We ran r2SCAN on the point defect Sr<sub>La</sub> (17-fold site) in Zn<sub>9</sub>Ru<sub>2</sub>La<sub>3</sub> in No. 12 (1 in every 6 substituted) and found that its a is 13.27 Å, its cell length b is 9.655 Å, its unit-cell parameter c is 4.406 Å, its average bond length at the dopant site (17 nearest neighbors) is 3.309 Å and its per-atom volume change ΔV/V<sub>0</sub> is 0.987 %.
When Ga substituting for N in CuBC4N4 in P-43m (1 in 16) is calculated with HSE06, the a is 5.516 Å, the mean distance between the dopant and the closest atom is 1.901 Å and the per-atom volume change ΔV/V<sub>0</sub> is 4.225 %.
When Pb5TeSe4 in P-1 is calculated with HSE06, the a is 4.411 Å, the cell length b is 7.637 Å, the unit-cell parameter c is 9.871 Å, the ρ is 8.093 g/cm3, the nearest-neighbor distance averaged over all atoms is 3.083 Å and the average distance from Te to its 6 nearest neighbors is 3.210 Å.
We ran PBEsol on B-tantalum pentoxide and found that its a is 12.82 Å, its cell length b is 4.868 Å and its unit-cell parameter c is 5.525 Å. Experiment gives it a = 12.785, b = 4.854, c = 5.528 Å (X-ray powder diffraction, on the paper's own axes).
We ran r2SCAN on the point defect Br<sub>Te</sub> (site 3 of 3) in Sn<sub>2</sub>Ge<sub>2</sub>SeTe<sub>3</sub> in No. 8 (doped with 16.7% bromine) (remark: doubtful: the cells may differ in a second way, such as a distortion that only some of them made, so their differences needn't come from the stated change) and found that its a is 14.04 Å, its cell length b is 4.472 Å, its unit-cell parameter c is 7.654 Å and its per-atom volume change ΔV/V<sub>0</sub> is -0.223 %.
We ran r2SCAN on Ga<sub>7</sub>P<sub>6</sub>As in No. 160 and found that its a is 3.876 Å and its unit-cell parameter c is 66.47 Å.
When the point defect Cd<sub>Si</sub> in SiN<sub>2</sub> in No. 205 (doped with 25% cadmium) is calculated with PBEsol, the a is 4.616 Å, the average bond length at the dopant site (6 nearest neighbors) is 2.144 Å and the per-atom volume change ΔV/V<sub>0</sub> is 12.26 %.
When Cu<sub>2</sub>UBa<sub>2</sub>S<sub>5</sub> in No. 12 is calculated with PBEsol, the a is 13.45 Å, the cell length b is 3.987 Å and the unit-cell parameter c is 9.187 Å. Experiment gives Cu2UBa2S5 (C2/m) a = 13.606, b = 4.082, c = 9.322 Å (153 K, on the paper's own axes).
When AlTa<sub>4</sub>Ge in No. 97 is calculated with r2SCAN, the a is 6.286 Å and the unit-cell parameter c is 5.114 Å.
We ran r2SCAN on PdNi2Ge2Si in P4mm and found that its a is 3.849 Å and its unit-cell parameter c is 5.644 Å.
When the point defect Al<sub>Hg</sub> in HgK<sub>2</sub>SiTe<sub>4</sub> in No. 121 (1 in every 4 substituted) is calculated with r2SCAN, the a is 8.623 Å, the unit-cell parameter c is 7.167 Å, the average bond length at the dopant site (4 nearest neighbors) is 2.657 Å and the per-atom volume change ΔV/V<sub>0</sub> is -1.311 %.
When the point defect Ni<sub>Pd</sub> (next to 6 In and 3 U) in InPdU in No. 189 (doped with 16.7% nickel) is calculated with PBEsol, the a is 7.143 Å, the unit-cell parameter c is 4.182 Å, the average bond length at the dopant site (9 nearest neighbors) is 2.780 Å and the per-atom volume change ΔV/V<sub>0</sub> is -1.534 %.